lutetium fluoride (LuF₃) in P3̄m1, under 12 GPa pressure / DFT (PBEsol) / lattice constant a 3.663 Å / lattice constant c 4.108 Å / density 8.068 g/cm³ / mean distance to the nearest neighbour 2.120 Å [lab value: LuF3 (Pnma) at ambient pressure: density = 8.3 g/cm³]
Zr₃Nb₃C₂N₄ in P4mm, (001) in-plane biaxial strain of +3% / DFT (PBE) / lattice constant a 3.294 Å / lattice constant c 13.50 Å / density 7.169 g/cm³ / mean distance to the nearest neighbour 2.222 Å / shortest distance from Zr to its first shell of neighbours 2.229 Å / longest distance from Zr to its first shell of neighbours 2.330 Å
hexagonal MoP, under 2.5 GPa pressure / DFT (PBE) / lattice constant a 3.227 Å / lattice constant c 3.187 Å / density 7.334 g/cm³ / mean distance to the nearest neighbour 2.452 Å / shortest distance from Mo to its first shell of neighbours 2.452 Å / longest distance from Mo to its first shell of neighbours 2.452 Å [lab value: MoP (P-6m2) at ambient pressure: density = 7.34 g/cm³; MoP (WC type, P-6m2) at ambient pressure: a = 3.23, c = 3.2 Å]
Y₁₁Co₄Bi₉ intermetallic in Cmmm / DFT (PBE) / lattice constant a 14.09 Å / lattice constant b 21.43 Å / lattice constant c 4.085 Å
MnFeP2S6 in C2, +2.25% uniaxial strain along [010] / rev-vdW-DF2 / lattice constant a 5.857 Å / lattice constant b 10.45 Å / lattice constant c 6.556 Å / density 3.153 g/cm³ / mean distance to the nearest neighbour 2.140 Å / shortest distance from S to its first shell of neighbours 2.048 Å
copper magnesium selenide (CuMgSe₂) in R3m, under uniaxial strain of +2% in the [0001] direction / DFT (PBEsol) / lattice constant a 3.956 Å / lattice constant c 20.32 Å / density 4.447 g/cm³ / mean distance to the nearest neighbour 2.424 Å / shortest distance from Cu to its first shell of neighbours 2.392 Å / longest distance from Cu to its first shell of neighbours 2.394 Å
PdCu7In4 in P-3m1 / DFT (PBEsol) / lattice constant a 4.346 Å / lattice constant c 10.83 Å / density 9.472 g/cm³ / mean distance to the nearest neighbour 2.613 Å / shortest distance from Cu to its first shell of neighbours 2.582 Å / longest distance from Cu to its first shell of neighbours 3.202 Å
TaVO5 in I4mm / DFT (PBEsol) / lattice constant a 5.094 Å / lattice constant c 9.162 Å / density 4.357 g/cm³ / mean distance to the nearest neighbour 1.799 Å
cobalt nickel silicide (Co₃NiSi₈) in Cmmm / DFT (PBE) / lattice constant a 7.584 Å / lattice constant b 10.75 Å / lattice constant c 3.796 Å / density 4.939 g/cm³ / mean distance to the nearest neighbour 2.313 Å / shortest distance from Si to its first shell of neighbours 2.307 Å
Al₂NP in P4̄m2, (110) in-plane biaxial strain of +1.6% / DFT (PBE) / lattice constant a 3.505 Å / lattice constant c 4.994 Å / density 2.679 g/cm³ / mean distance to the nearest neighbour 2.087 Å / shortest distance from N to its first shell of neighbours 2.011 Å / longest distance from N to its first shell of neighbours 2.011 Å
scandium vanadium bromide (ScVBr₆) in P3̄1m, under uniaxial strain of +2% in the [11̄00] direction / rVV10 / lattice constant a 6.615 Å / lattice constant c 6.382 Å / density 4.001 g/cm³ / mean distance to the nearest neighbour 2.586 Å / shortest distance from V to its first shell of neighbours 2.572 Å / longest distance from V to its first shell of neighbours 2.576 Å
YScAlInN₄ in Cm / r2SCAN meta-GGA / lattice constant a 10.61 Å / lattice constant b 3.171 Å / lattice constant c 5.783 Å / density 5.696 g/cm³ / mean distance to the nearest neighbour 2.133 Å / β of the conventional cell 96.21 °
PtNi₃Al₄ intermetallic in P4/mmm / DFT (PBE) / lattice constant a 2.913 Å / lattice constant c 12.04 Å / density 7.787 g/cm³ / mean distance to the nearest neighbour 2.532 Å / shortest distance from Pt to its first shell of neighbours 2.673 Å / longest distance from Pt to its first shell of neighbours 3.139 Å
Ge2VSbTe5 in P3m1 / rVV10 / lattice constant a 4.229 Å / lattice constant c 16.97 Å / density 6.038 g/cm³ / mean distance to the nearest neighbour 2.908 Å
AlFeP₂S₆, ultrathin sheet / DFT (PBEsol) / lattice constant a 5.848 Å / mean distance to the nearest neighbour 2.136 Å / height between the outermost atoms 3.015 Å
Zn₃PSb in Pmm2, (001) in-plane biaxial strain of +2.4% / DFT (PBEsol) / lattice constant a 4.045 Å / lattice constant b 4.269 Å / lattice constant c 6.093 Å / density 5.506 g/cm³ / mean distance to the nearest neighbour 2.511 Å / shortest distance from Sb to its first shell of neighbours 2.660 Å
Zn₂STe in P3m1, P3m1 atomic arrangement with 25% mixed pairs / DFT (PBE) / lattice constant a 4.111 Å / lattice constant c 13.43 Å / density 4.906 g/cm³ / mean distance to the nearest neighbour 2.457 Å
lanthanum tungsten sulfide (La₂WS₆) in R3̄ / DFT (PBE) / lattice constant a 6.856 Å / lattice constant c 14.86 Å / density 5.385 g/cm³ / mean distance to the nearest neighbour 2.493 Å / shortest distance from La to its first shell of neighbours 2.854 Å / longest distance from La to its first shell of neighbours 3.276 Å
Gd₂Pd₂Pb intermetallic in P4/mbm / PBE+U / lattice constant a 7.960 Å / lattice constant c 3.713 Å [lab value: a = 7.783, c = 3.721 Å (diffraction)]
TiPO₃, ultrathin sheet / DFT (PBEsol) / lattice constant a 4.859 Å / mean distance to the nearest neighbour 1.678 Å / height between the outermost atoms 2.788 Å
cadmium mercury zinc sulfide (CdHg₃Zn₂S₆) in P3m1 / DFT (PBE) / lattice constant a 4.091 Å / lattice constant c 20.26 Å / density 5.866 g/cm³ / mean distance to the nearest neighbour 2.470 Å
MgSiO₃ in Cm, under 2.5 GPa pressure / r2SCAN meta-GGA / lattice constant a 12.01 Å / lattice constant b 2.796 Å / lattice constant c 5.946 Å / density 3.462 g/cm³ / mean distance to the nearest neighbour 1.733 Å / shortest distance from Mg to another atom 1.814 Å [lab value: MgSiO3 (enstatite, Pbca) at ambient pressure: density = 3.21 g/cm³ (specific gravity)]
manganese gallium oxide (Mn₂Ga₂O₅) in Ima2 / PBE+U / lattice constant a 14.00 Å / lattice constant b 5.421 Å / lattice constant c 5.404 Å
monoclinic ZrO2 in P21/c, -1.5% biaxial strain in the (001) plane / DFT (PBEsol) / lattice constant a 5.051 Å / lattice constant b 5.134 Å / lattice constant c 5.371 Å / density 5.950 g/cm³ / mean distance to the nearest neighbour 2.059 Å / shortest distance from O to its first shell of neighbours 2.023 Å [lab value: ZrO2 (P21/c): a = 5.147, b = 5.205, c = 5.319 Å (powder XRD, on the paper's own axes); unstrained ZrO2 (baddeleyite, P21/c): density = 5.82 g/cm³ (measured specific gravity, natural mineral)]
cesium rubidium chloride (Cs₃RbCl₄) in Cmmm, under uniaxial strain of +2% in the [010] direction / DFT (PBE) / lattice constant a 8.278 Å / lattice constant b 16.93 Å / lattice constant c 4.136 Å / density 3.588 g/cm³ / mean distance to the nearest neighbour 3.575 Å / shortest distance from Cl to its first shell of neighbours 3.556 Å
copper indium iodide (CuInI₄) in P2/m, under 1.5 GPa pressure / r2SCAN+D3(BJ) / lattice constant a 6.542 Å / lattice constant b 4.084 Å / lattice constant c 7.012 Å / density 6.082 g/cm³ / mean distance to the nearest neighbour 2.840 Å / mean distance from the In site to its 6 nearest neighbours 2.913 Å
zinc sulfide (ZnS) in P3m1, (0001) in-plane biaxial strain of -3% / DFT (PBEsol) / lattice constant a 3.674 Å / lattice constant c 44.23 Å / density 4.381 g/cm³ / mean distance to the nearest neighbour 2.287 Å / shortest distance from Zn to its first shell of neighbours 2.286 Å / longest distance from Zn to its first shell of neighbours 2.309 Å [lab value: unstrained ZnS (hexagonal, P63mc): density = 4.09 g/cm³]
γ-CuI in F4̄3m, (111) in-plane biaxial strain of -1% / DFT (PBE) / lattice constant a 6.085 Å / density 5.617 g/cm³ / mean distance to the nearest neighbour 2.634 Å / shortest distance from I to its first shell of neighbours 2.634 Å / longest distance from I to its first shell of neighbours 2.638 Å / strain normal to the (111) plane 0.765 % [lab value: unstrained CuI (marshite, F-43m): density = 5.62 g/cm³ (298 K); unstrained CuI (γ, F-43m): a = 6.049 Å]
YCu₄Al₈ intermetallic in I4/mmm, (001) in-plane biaxial strain of +3% / DFT (PBEsol) / lattice constant a 8.992 Å / lattice constant c 5.017 Å / density 4.575 g/cm³ / mean distance to the nearest neighbour 2.648 Å / shortest distance from Y to its first shell of neighbours 3.135 Å / longest distance from Y to its first shell of neighbours 3.418 Å [lab value: unstrained YCu4Al8 (CeMn4Al8 type, I4/mmm): a = 8.72, c = 5.16 Å]
SiC in R3m / DFT (PBEsol) / lattice constant a 2.861 Å / lattice constant c 35.52 Å / density 3.174 g/cm³ / mean distance to the nearest neighbour 1.813 Å / shortest distance from C to its first shell of neighbours 1.536 Å / longest distance from C to its first shell of neighbours 1.894 Å [lab value: SiC (4-layer polytype, P63mc): density = 3.19 g/cm³ (ceramic, sintered, mixed 4H/6H, powder with 0.22 wt% O)]
barium strontium titanium oxide (Ba₂SrTi₃O₉) in P4mm, (001) in-plane biaxial strain of -1.6% / DFT (PBE) / lattice constant a 3.909 Å / lattice constant c 12.74 Å / density 5.543 g/cm³ / mean distance to the nearest neighbour 2.062 Å / shortest distance from Sr to its first shell of neighbours 2.657 Å / longest distance from Sr to its first shell of neighbours 2.988 Å
Y3NiAlS7 in P63, spins ferromagnetic / DFT (PBE) / lattice constant a 9.552 Å / lattice constant c 6.193 Å / density 3.915 g/cm³ / mean distance to the nearest neighbour 2.427 Å